Simulation summary

compound; symmetry; case; functional; result; expt.
cubic ScZrRhCu; F-43m; under an applied pressure of 12 GPa; PBEsol; wavenumber of the lowest-lying optical phonon at the Brillouin zone centre (negative if imaginary) 116.1 cm-1; -
YVO4; I41/amd; -; PET-MAD-S 1.6+D3(BJ) (machine-learned potential); "directionally averaged lattice thermal conductivity κ_L at 300 K 9.102 W/mK; κ_L (⊥ c, 300 K) 7.497 W/mK; lattice thermal conductivity parallel to c (300 K) 12.31 W/mK; κ_l,avg (300 K, no isotope scattering) 9.114 W/mK"; thermal conductivity 9.5 W/(m K) (single crystal, along c, undoped, approximate literature average), thermal conductivity 8.9 W/(m K) (in the basal plane, 295 K, quasi-one-dimensional flash method), thermal conductivity 12.1 W/(m K) (along c, 295 K, quasi-one-dimensional flash method)
ScAsO3; R3m; -; PBEsol; "C13 54.80 GPa; C33 94.05 GPa; C44 22.34 GPa; Poisson's ratio from the Hill-averaged bulk and shear moduli 0.346; longitudinal sound velocity v_l (polycrystalline) 5.828 km/s; polycrystalline shear wave velocity 2.825 km/s"; -
tetragonal In2SnF4; I4/mmm; -; HSE06; theoretical E_g 1.58 eV; -